Computed values

Zn2SSe (P3m1, #156), (0001)-plane biaxial strain: -1%
functional: r2SCAN meta-GGA
energy relative to the unstrained cell: 2.305 meV/atom
mean in-plane stress, positive in tension: -1.507 GPa

tantalum(V) oxide (Cmmm, #65), at p = 5 GPa
functional: DFT (PBE)
theoretical smallest direct gap: 2.834 eV
measured: Ta2O5 (Amm2) at ambient pressure: band gap = 4.0 eV (powder, diffuse reflectance)